Q: What does DFT-PBE give for KYS2 (space group R-3m, rhombohedral)?
A: The lattice parameter a is 4.051 Å, the c-axis length is 22.09 Å, the ρ_calc is 3.047 g/cm³ and the average nearest-neighbor distance ⟨d_NN⟩ is 2.880 Å.
As measured, it has a = 4.022 Å (X-ray diffraction).

Task: estimate the DFT-PBE result for thallium gallium diselenide (space group I222, orthorhombic) (uniaxially strained by +2% along [010]).
Answer: lattice parameter a 6.781 Å, unit-cell parameter b 8.073 Å, c-axis length 8.123 Å, ρ_calc 6.454 g/cm³, average nearest-neighbor distance ⟨d_NN⟩ 2.722 Å and shortest bond length from Ga to its first coordination sphere 2.469 Å
When unstrained TlGaSe2 (C2/c) is measured, the density is 6.4 g/cm³.

Q: What does r2SCAN+rVV10 give for Pb4Sb2S5Te2 (space group R-3m) (-2.4% uniaxial strain along [1-100])?
A: The lattice parameter a is 4.117 Å, the c-axis length is 71.91 Å, the ρ_calc is 6.917 g/cm³, the average nearest-neighbor distance ⟨d_NN⟩ is 2.938 Å, the shortest bond length from Sb to its first coordination sphere is 2.908 Å and the longest Sb–X distance (X = first-shell neighbor) is 2.966 Å.

Q: What does DFT-PBE give for InGa3AlSb5 (space group Imm2) (+2.4% biaxial strain in the (001) plane)?
A: The lattice parameter a is 4.576 Å, the unit-cell parameter b is 4.578 Å, the c-axis length is 30.66 Å, the ρ_calc is 4.963 g/cm³, the average nearest-neighbor distance ⟨d_NN⟩ is 2.742 Å and the shortest bond length from In to its first coordination sphere is 2.850 Å.

Task: estimate the DFT (r2SCAN) result for CuAlO2 (space group P3m1).
Answer: lattice parameter a 3.032 Å, c-axis length 5.518 Å, ρ_calc 4.630 g/cm³ and average nearest-neighbor distance ⟨d_NN⟩ 1.818 Å
As measured, CuAlO2 (delafossite, R-3m) has a density of 5.06 g/cm³.

Q: What does PBE+D3(BJ) give for W3MoSe8 (space group Pmm2, orthorhombic) (-0.75% (010) biaxial strain)?
A: The lattice parameter a is 3.253 Å, the unit-cell parameter b is 12.79 Å, the c-axis length is 5.635 Å, the ρ_calc is 9.060 g/cm³, the average nearest-neighbor distance ⟨d_NN⟩ is 2.527 Å and the shortest bond length from Se to its first coordination sphere is 2.523 Å.

Task: estimate the DFT-PBEsol result for CdSnPAs (space group R3m) (-2.4% uniaxial strain along [0001]).
Answer: lattice parameter a 4.276 Å, c-axis length 20.11 Å, ρ_calc 5.272 g/cm³, average nearest-neighbor distance ⟨d_NN⟩ 2.553 Å, shortest bond length from P to its first coordination sphere 2.576 Å and longest P–X distance (X = first-shell neighbor) 2.646 Å

Task: estimate the DFT-PBEsol result for CPb3 (space group Pm, monoclinic) (uniaxially strained by -1.2% along [100]).
Answer: lattice parameter a 7.865 Å, unit-cell parameter b 3.554 Å, c-axis length 12.18 Å, ρ_calc 9.285 g/cm³, average nearest-neighbor distance ⟨d_NN⟩ 2.485 Å and shortest bond length from C to its first coordination sphere 1.286 Å

Task: estimate the DFT-PBEsol result for TaNbN2 (space group Imm2, orthorhombic) (+1.6% (001) biaxial strain).
Answer: lattice parameter a 2.977 Å, unit-cell parameter b 5.822 Å, c-axis length 5.029 Å, ρ_calc 11.50 g/cm³, average nearest-neighbor distance ⟨d_NN⟩ 2.222 Å and shortest bond length from Nb to its first coordination sphere 2.222 Å

Q: What does DFT-PBEsol give for MnCoPdNi (space group Pmmm, orthorhombic)?
A: The lattice parameter a is 3.602 Å, the unit-cell parameter b is 3.616 Å, the c-axis length is 3.675 Å, the ρ_calc is 9.678 g/cm³, the average nearest-neighbor distance ⟨d_NN⟩ is 2.552 Å and the shortest bond length from Co to its first coordination sphere is 2.552 Å.

Q: What does PBE+U give for K2Mn3Si5O14 (space group P-1, triclinic)?
A: The lattice parameter a is 6.143 Å, the unit-cell parameter b is 7.069 Å and the c-axis length is 7.949 Å.

Q: What does DFT-PBEsol give for PdCoOS (space group R3m, rhombohedral) (-1% (11-20) biaxial strain)?
A: The lattice parameter a is 3.002 Å, the c-axis length is 18.88 Å, the ρ_calc is 7.141 g/cm³, the average nearest-neighbor distance ⟨d_NN⟩ is 2.003 Å, the shortest bond length from O to its first coordination sphere is 1.966 Å and the longest O–X distance (X = first-shell neighbor) is 1.998 Å.

Task: estimate the DFT (r2SCAN) result for Ta2NbWC4 (space group P-6m2).
Answer: lattice parameter a 3.013 Å, c-axis length 11.45 Å, ρ_calc 12.66 g/cm³, average nearest-neighbor distance ⟨d_NN⟩ 2.232 Å, shortest bond length from C to its first coordination sphere 2.209 Å and longest C–X distance (X = first-shell neighbor) 2.296 Å

Q: What does PBE+D3(BJ) give for WMoSe3Te (space group P3m1, trigonal)?
A: The lattice parameter a is 3.326 Å, the c-axis length is 12.99 Å, the ρ_calc is 8.597 g/cm³ and the average nearest-neighbor distance ⟨d_NN⟩ is 2.563 Å.

Task: estimate the PBE+U result for ilmenite TiFeO3 (space group R-3, rhombohedral).
Answer: lattice parameter a 5.172 Å and c-axis length 14.10 Å
Experimentally, it has a = 5.087, c = 14.042 Å (ilmenite).

Task: estimate the DFT-PBE result for Sn5Sb (space group Cm, monoclinic).
Answer: lattice parameter a 6.730 Å, unit-cell parameter b 6.040 Å, c-axis length 8.716 Å, ρ_calc 6.910 g/cm³, average nearest-neighbor distance ⟨d_NN⟩ 3.077 Å and conventional unit-cell parameter β 104.0 °

Q: What does DFT (LDA) give for MgLu2O4 (space group I4/mmm, tetragonal) (at 4.5 GPa)?
A: The lattice parameter a is 3.635 Å, the c-axis length is 11.23 Å, the ρ_calc is 9.815 g/cm³, the average nearest-neighbor distance ⟨d_NN⟩ is 1.950 Å, the shortest bond length from O to its first coordination sphere is 1.817 Å and the longest O–X distance (X = first-shell neighbor) is 2.057 Å.

Q: What does DFT-PBEsol give for In6AlP4As3 (space group R3m, rhombohedral) (uniaxially strained by +1% along [0001])?
A: The lattice parameter a is 4.167 Å, the c-axis length is 72.46 Å, the ρ_calc is 4.866 g/cm³, the average nearest-neighbor distance ⟨d_NN⟩ is 2.537 Å, the shortest bond length from Al to its first coordination sphere is 2.372 Å and the longest Al–X distance (X = first-shell neighbor) is 2.496 Å.

Q: What does DFT (r2SCAN) give for Ga2Al2AsSb3 (space group R3m, rhombohedral) (uniaxially strained by -2.25% along [0001])?
A: The lattice parameter a is 4.285 Å, the c-axis length is 40.92 Å, the ρ_calc is 4.849 g/cm³, the average nearest-neighbor distance ⟨d_NN⟩ is 2.571 Å, the shortest bond length from Al to its first coordination sphere is 2.561 Å and the longest Al–X distance (X = first-shell neighbor) is 2.640 Å.

Q: What does DFT-PBEsol give for CaCo2SnO6 (space group R32, rhombohedral)?
A: The lattice parameter a is 5.263 Å, the c-axis length is 12.25 Å, the ρ_calc is 6.317 g/cm³, the average nearest-neighbor distance ⟨d_NN⟩ is 1.940 Å, the shortest bond length from Sn to its first coordination sphere is 2.071 Å and the longest Sn–X distance (X = first-shell neighbor) is 2.071 Å.

Task: estimate the DFT (r2SCAN) result for a 2D sheet of TaMoSe4 (in-plane uniaxial ε = -1%, ⊥ shortest lattice translation).
Answer: lattice parameter a 3.417 Å, unit-cell parameter b 5.852 Å, average nearest-neighbor distance ⟨d_NN⟩ 2.554 Å, vertical distance between the top and bottom atoms 3.334 Å, shortest bond length from Se to its first coordination sphere 2.546 Å and longest Se–X distance (X = first-shell neighbor) 2.585 Å

Task: estimate the DFT-PBE result for Sn3Si3C4Ge2 (space group P3m1, trigonal).
Answer: lattice parameter a 3.351 Å, c-axis length 20.67 Å, ρ_calc 5.236 g/cm³, average nearest-neighbor distance ⟨d_NN⟩ 2.151 Å, shortest bond length from Sn to its first coordination sphere 2.117 Å and longest Sn–X distance (X = first-shell neighbor) 3.351 Å

Task: estimate the DFT (r2SCAN) result for Pb2ZrTiO6 (space group I4mm) (-0.8% biaxial strain in the (001) plane).
Answer: lattice parameter a 5.647 Å, ρ_calc 7.969 g/cm³ and average nearest-neighbor distance ⟨d_NN⟩ 2.045 Å

Q: What does DFT-PBE give for MnFe3 (space group C2/m) (+1% biaxial strain in the (001) plane) (remark: doubtful)?
A: The lattice parameter a is 8.377 Å, the unit-cell parameter b is 2.500 Å, the c-axis length is 4.341 Å, the ρ_calc is 8.252 g/cm³, the average nearest-neighbor distance ⟨d_NN⟩ is 2.494 Å and the shortest bond length from Fe to its first coordination sphere is 2.493 Å.